Simulation summary

1. SrAuSn3 (space group I4mm, tetragonal): r2SCAN meta-GGA incompressibility 57 GPa
2. TiTaC(10-12) surface (space group P3m1, trigonal): r2SCAN meta-GGA surface energy σ 2.4 J m⁻²
3. ZnMnO3 (space group R-3): r²SCAN+U magnetic moment per atom 0.6 Bohr magnetons per atom
4. Ca4Ni2CuC5 (space group C2/m): r2SCAN meta-GGA formation energy from the elements -0.2 eV atom⁻¹
5. FeNi4Zn3 (space group P4/mmm), (001) surface: RPBE H adsorption energy (RPBE) -0.251 eV, *CO adsorption energy ΔE from RPBE -1.22 eV, DFT-RPBE adsorption energy of atomic hydrogen minus that of CO 0.97 eV
6. ZrAuZn2 (space group Fm-3m, cubic): r2SCAN meta-GGA formation energy from the elements -0.3 eV atom⁻¹
7. Ca4MgCu(511) surface (space group F-43m, cubic): r2SCAN meta-GGA surface energy σ 0.6 J m⁻²
8. Ru4Rh3 (space group P-3m1, trigonal): r2SCAN meta-GGA shear elastic modulus 184 GPa, Young's modulus E 461 GPa
9. Ag3NiO6 (space group P2/m, monoclinic): r2SCAN meta-GGA highest magnetic moment on any atom 0.41 Bohr magnetons, magnetic polarization J 0.21 T, unsigned degree of spin polarisation at EF 5 %
10. CuAl8 (space group I4/mmm, tetragonal): r2SCAN meta-GGA mass density 3.36 g/cc, decomposition energy ΔEd (compound minus competing phases) 35 meV per atom, atomization energy per atom 3.66 eV atom⁻¹, D(EF) 0.38 per eV per atom
11. Ag2HgSiTeSe3 (space group Cm, monoclinic): r²SCAN+rVV10 average volume per atom 26 Å3/atom
12. IrSi2 (space group Fm-3m): r2SCAN meta-GGA mass density 9.02 g/cc, decomposition energy ΔEd (compound minus competing phases) 58 meV per atom, atomization energy per atom 6.02 eV atom⁻¹, D(EF) 0.31 per eV per atom
13. VNiGa (space group P63/mmc): r2SCAN meta-GGA magnetic moment per atom 0.0 Bohr magnetons per atom
14. Sr2AgO3 (space group Immm, orthorhombic): r2SCAN meta-GGA formation energy from the elements -2.1 eV atom⁻¹
15. Ga4As2O9 (space group Pbam, orthorhombic): r2SCAN meta-GGA optical dielectric constant 3.75, lowest zone-centre optical mode frequency 93 cm^-1, maximum zone-center phonon frequency with LO-TO splitting 941 cm^-1
16. Cu16Hg7RuSi8Te24S8(111) surface (space group Cm, monoclinic): r²SCAN+rVV10 surface energy σ 0.5 J m⁻²
17. Ba6Al2O8(O2) (space group I4/m): r2SCAN meta-GGA formation energy from the elements -2.8 eV atom⁻¹
18. InGaS3 (space group Cmc2_1, orthorhombic), element: S: r2SCAN meta-GGA S vacancy formation energy E_vac at the surface 2.45 eV
19. CsTi4S8 (space group R-3m): r2SCAN meta-GGA formation energy from the elements -1.6 eV atom⁻¹
20. CaPdHg5 (space group P4/mmm, tetragonal): r2SCAN meta-GGA magnetic moment per atom 0.0 Bohr magnetons per atom
21. ordered TlIn0.5Ga0.5Te2 (space group I-42m, tetragonal): r²SCAN+rVV10 formation energy from the elements -0.5 eV atom⁻¹
22. FeIn8V7O32 (space group Fmm2, orthorhombic): r2SCAN meta-GGA (remark: the magnetic order is undecided) highest magnetic moment on any atom 1.99 Bohr magnetons, magnetic polarization J 0.05 T, FM stabilisation energy against the most favourable competing order 0.0 meV per magnetic atom
23. AgAsSe (space group Pnma): r2SCAN meta-GGA area-averaged γ of the equilibrium crystal shape (ECS) 0.30 J m⁻², surface area fraction of the dominant form on the equilibrium crystal shape 34 %, flatness of the equilibrium crystal shape 1.18, elongation of the equilibrium crystal habit 1, degree of sphericity of the equilibrium crystal habit 0.90, energy of formation for a particle 5 nanometres in size -0.026 eV atom⁻¹
24. ordered Mg0.2Hg0.4Cd0.4Te (space group I-4m2, tetragonal), F at an interstitial site: r²SCAN+rVV10 (remark: may include the filling of a band) F binding energy (one added atom) 3.18 eV
25. Mg3ZrCd4(112) surface (space group P4/mmm, tetragonal): r2SCAN meta-GGA (remark: on (112), with the saddle 0.39 eV below the gas) r2SCAN H2(g) dissociative chemisorption barrier 0 eV
26. Ti2CuN (space group Cmcm), (150) surface: r2SCAN meta-GGA E_vac − EF 3.6 eV
27. Mn (space group Im-3m): r2SCAN meta-GGA average volume per atom 15 Å3/atom; vs experiment: Mn (I-43m): volume 12.20 Å³/atom (diffraction)
28. orthorhombic MnCoSi: r2SCAN meta-GGA elongation of the equilibrium crystal habit 1.109, flatness of the equilibrium crystal shape 1.06, surface area fraction of the dominant form on the equilibrium crystal shape 28 %, area-averaged γ of the equilibrium crystal shape (ECS) 2.05 J m⁻², energy of formation for a particle 5 nanometres in size -0.268 eV atom⁻¹, degree of sphericity of the equilibrium crystal habit 0.95
29. wurtz-stannite Li2CdSnS4: r²SCAN+rVV10 area-averaged γ of the equilibrium crystal shape (ECS) 0.489 J m⁻², energy of formation for a particle 5 nanometres in size -0.912 eV atom⁻¹
30. Mg2HgTe3 (space group Cc, monoclinic), Cl at an interstitial site: the study of a defect (r²SCAN+rVV10, against HSE06's band edges) formation energy of the defect with the Fermi level at mid-gap, under growth conditions that favour it 1.54 eV, interstitial formation energy at mid-gap (elemental reference) -0.82 eV
31. Nb15OsB16(241) surface (space group Cmm2, orthorhombic): r2SCAN meta-GGA surface energy σ 3.0 J m⁻²
32. InAsO3 (space group R3m, rhombohedral): HSE06+D3 magnetic moment per atom 0.0 Bohr magnetons per atom